Simulation summary

Crystal	Symmetry	Case	lab value	Functional	Result
Sr4CdS5	I4/mmm	-	-	evGW@r²SCAN	calculated E_g^dir 3.333 eV
HgBeZn2S2Se2	P2	+4.5% shear deformation between [001] and [010]	-	GW (G0W0@HSE06)	calculated E_g^dir 2.416 eV
InAlBP3	Cm	-	-	DFT (r2SCAN)	calculated E_g^dir 1.016 eV
In2Al4P3Sb3	P3m1	on the lattice of In2Ga4P3Sb3	-	rMGGAC	calculated E_g^dir 1.456 eV
NaAg3ZrS4	P-43m	-	-	RS-DDH+SOC	calculated E_g^dir 3.313 eV
LaLuO3	Pnma	(001) plane strained biaxially by +2%	LaLuO3 (Pnma): optical gap 5.6 eV (at an unstated temperature, on a single crystal)	hybrid DFT (HSE06)	calculated E_g^dir 6.305 eV
Lu2Sc2InN5	R3m	-	-	HISS	calculated E_g^dir 2.866 eV
Ba2CdTeO6	R-3	-	Ba2CdTeO6 (I4/m): band gap 3.3 eV (powder, diffuse reflectance)	TASK	calculated E_g^dir 2.562 eV
Ga2AlP2N	Imm2	-	-	hybrid DFT (HSE06)	calculated E_g^dir 1.292 eV
Rh2O3(II)-type Ga2O3	-	uniaxial [001] strain of -2%	unstrained Ga2O3 (β, C2/m): smallest direct gap 4.9 eV (ARPES)	GW (G0W0@r²SCAN)	calculated E_g^dir 4.790 eV
Ba6MgZnS8	R32	-	-	HISS+SOC	calculated E_g^dir 3.322 eV; modulus of rigidity (Hill average) 24.51 GPa; VRH Young's modulus 62.16 GPa; C11 85.76 GPa; C12 28.84 GPa; C13 24.53 GPa
ScAl5N6	P-4m2	-	-	hybrid DFT (HSE06)	calculated E_g^dir 3.980 eV
NaLa2TaO6	P21/c	+3% uniaxial strain along [100], other dimensions held	-	r²SCAN+SOC	calculated E_g^dir 4.608 eV
YSeO3F	P21/m	uniaxial [100] strain of +1.5%	-	r²SCAN+D3(BJ)-ATM	calculated E_g^dir 4.484 eV
Rb2AsAgCl6	Fm-3m	-	-	DFT (r2SCAN)	calculated E_g^dir 2.573 eV
KVCl6	R-3	using the RbVCl6 cell parameters	-	DD-PBE0	calculated E_g^dir 2.508 eV